{"compound": "Ti4Fe2Ir4Pd2Zn3Ga", "space_group": "Fmm2", "method": "GGA-PBEsol", "calculated energy band gap [eV]": 0.0}
{"compound": "Sc₂ZrCo₃", "space_group": "P4/mmm", "method": "r²SCAN", "calculated energy band gap [eV]": 0.0}
{"compound": "V₂Ga", "system": "(110) slab, t ≈ 11 Å, outermost Ga atoms replaced with Ge", "method": "PBEsol+DMFT", "calculated energy band gap [eV]": 0.0}
{"compound": "Ga₂GeO", "space_group": "Fdd2", "method": "HSE", "calculated energy band gap [eV]": 0.0}
{"compound": "MgPtIn", "space_group": "I4mm", "system": "(110) surface, 14.7 Å film", "method": "mBEEF", "calculated energy band gap [eV]": 0.0}
{"compound": "Pb₂CdO₂Cl₂", "space_group": "C2/m", "system": "freestanding sheet, 2-layer slab", "method": "LAK", "calculated energy band gap [eV]": 3.2}
{"compound": "Cd3SeTe2", "space_group": "Cc", "system": "(010) surface, 13.5 Å film", "method": "HISS", "calculated energy band gap [eV]": 2.2}
{"compound": "MgZnW₂N₄", "space_group": "Imm2", "method": "HSE", "calculated energy band gap [eV]": 1.2}
{"compound": "Eu2CN2Cl2", "space_group": "C2/m", "system": "(100) surface, 14.2 Å film", "method": "HSE12", "calculated energy band gap [eV]": 2.4}
{"compound": "MgY₂Au", "system": "(110) slab, t ≈ 8 Å, outermost Au atoms replaced with Hg", "method": "HSE", "calculated energy band gap [eV]": 0.0}
{"compound": "CaLa₄Ag₅", "space_group": "P4/mmm", "method": "BEEF-vdW", "calculated energy band gap [eV]": 0.0}
{"compound": "Ag₂GeS₂Se", "space_group": "Cmc2₁", "system": "(100) facet, 17.7 Å thick film", "method": "HSE12s", "calculated energy band gap [eV]": 1.9}
{"compound": "WNi₂", "space_group": "Immm", "system": "(110) facet, 6.4 Å thick film", "method": "r²SCAN", "calculated energy band gap [eV]": 0.0}
{"compound": "Ca₂LaZn₃", "space_group": "P4/mmm", "system": "(110) facet, 10.2 Å thick film", "method": "WC", "calculated energy band gap [eV]": 0.0}
{"compound": "Zr₃Ti₃Ge₂Si", "space_group": "P6̄2m", "system": "(101̄0) facet, 6.1 Å thick film", "method": "HSE", "calculated energy band gap [eV]": 0.0}
{"compound": "ReSTe", "space_group": "P1̄", "system": "freestanding sheet, 2-layer slab", "method": "revTPSS", "calculated energy band gap [eV]": 1.0}
{"compound": "AlGa₃P₂As₂", "space_group": "I4/mmm", "method": "HSE", "calculated energy band gap [eV]": 0.0}
{"compound": "Cd₂Hg₂ZnTe₅", "space_group": "I4̄m2", "method": "GGA-PBEsol", "remark": "doubtful: the gap is so narrow that the bands may be crossed or inverted", "calculated energy band gap [eV]": 0.0}
{"compound": "CaNi₂P₄", "space_group": "Fddd", "system": "(010) facet, 9.2 Å thick film", "method": "r²SCAN+rVV10", "calculated energy band gap [eV]": 0.0}
{"compound": "BaAuIn₂Ge", "space_group": "Fmm2", "method": "WC", "calculated energy band gap [eV]": 0.0}
{"compound": "FeAs", "system": "(001) slab, t ≈ 9 Å, outermost As atoms replaced with P", "method": "HSE", "calculated energy band gap [eV]": 0.0}
{"compound": "Mg₃PdAl₃Ge₂", "space_group": "P6̄2m", "method": "TPSS", "calculated energy band gap [eV]": 0.0}
{"compound": "LaScO3", "space_group": "P-6m2", "system": "(11-20) surface, 14.8 Å film", "method": "HSE", "calculated energy band gap [eV]": 1.9, "experiment": "bulk LaScO3 (Pnma): band gap = 6.0 eV (onset of optical conductivity)"}
{"compound": "IrRhZnSn", "space_group": "F-43m", "system": "(110) surface, 11.0 Å film", "method": "GGA-PBEsol", "calculated energy band gap [eV]": 0.0}